With DFT-PBEsol, we obtain for zinc-blende InP (space group F-43m) (+2.4% biaxial strain in the (001) plane) (remark: without LO-TO splitting) a highest zone-center phonon frequency of 289 cm⁻¹. Experimentally, unstrained InP (zincblende, F-43m) has a highest zone-centre phonon of 308.2 cm⁻¹ (4.2 K, quoted from earlier work).